DFT results

r2SCAN+rVV10 run on yttrium bismuth antimonide Y6Bi5Sb (space group C2/m) finished: V/N = 30.9 Å3/atom
r2SCAN+rVV10 run on Tl2AgCuCl4 (space group I-42m) finished: V/N = 23.8 Å3/atom
r2SCAN meta-GGA run on DyCuSb2 (space group P4/nmm) finished: V/N = 22.7 Å3/atom
r2SCAN+U run on O7P2RbV (space group P21/c) finished: V/N = 13.7 Å3/atom; vs observed: volume = 13.61 Å³/atom (diffraction)
r2SCAN meta-GGA run on intermetallic HfRh5Zn2 (space group I4/mmm) finished: V/N = 14.2 Å3/atom
r2SCAN meta-GGA run on potassium mercury fluoride K2HgF5 (space group C2/c) finished: V/N = 18.5 Å3/atom
r2SCAN+rVV10 run on Ba4CuZn (space group P4/mmm) finished: V/N = 41.0 Å3/atom
r2SCAN meta-GGA run on intermetallic SrCu2Zn (space group R-3m) finished: V/N = 20.6 Å3/atom
r2SCAN meta-GGA run on barium ruthenium osmium oxide Ba2RuOsO6 (space group R-3m) finished: V/N = 13.7 Å3/atom
r2SCAN meta-GGA run on BaO3Te (space group P21) finished: V/N = 23.4 Å3/atom; vs observed: BaO3Te (P21/m): volume = 18.76 Å³/atom (diffraction)
r2SCAN+U+rVV10 run on sodium indium chromium chloride NaIn3Cr2Cl9 (space group C2/m) finished: V/N = 24.5 Å3/atom
r2SCAN meta-GGA run on YIr4Zn8 (space group I4/mmm) finished: V/N = 15.5 Å3/atom